Computed values

| crystal | symmetry | experiment | method | result |
|---|---|---|---|---|
| VCo3 | P63/mmc | VCo3 (P6/mmm): volume 11.21 Å³/atom (diffraction) | rev-vdW-DF2 | V/N 11 A^3/atom |
| zircon-type LuPO4 | - | bulk modulus 169.3 GPa (Hill average of elastic constants measured by Brillouin scattering) | PBE+D3 | incompressibility 152 GPa |
| ZrCl3 | P63/mcm | - | r2SCAN0 | spin moment at the Zr site 0.31 μ_B |
| alpha-Sr3(PO4)2 | - | formation enthalpy -987.3 kcal/mol (298 K) | B3LYP | ΔH_f -3.1 eV/atom |
| FeOCl | Pmmn | formation enthalpy -407.1 kJ/mol (298 K) | vdW-DF3-opt2 | ΔH_f -1.2 eV/atom |
| ZrIrSn | P-62c | ZrIrSn (P-62m): volume 18.88 Å³/atom (diffraction) | r2SCAN+D4 | V/N 19 A^3/atom |
| LaIr3 | R-3m | - | optB86b-vdW | ΔH_f -0.5 eV/atom |
| RbCoF3 | Pm-3m | - | revPBE | ω_max(Γ) with LO-TO splitting 381 1/cm |